| crystal | space group | theory | remark | maximum zone-center phonon frequency (no LO-TO splitting) [cm-1] | experimental value |
|---|---|---|---|---|---|
| trigonal ordered BiTe0.5Se0.5 | P3m1 | SevenNet-0+D3(BJ) (machine-learned potential) | without LO-TO splitting | 153 | - |
| LiF | - | PBE+D3 | without LO-TO splitting | 308 | highest zone-centre phonon 305.2 cm⁻¹ |
| trigonal ordered Mg0.5Zn0.5O | P3m1 | PBEsol+D3 | without LO-TO splitting | 564 | - |
| trigonal InGa3Al2Sb6 | P3m1 | SevenNet-0 (machine-learned potential) | without LO-TO splitting | 279 | - |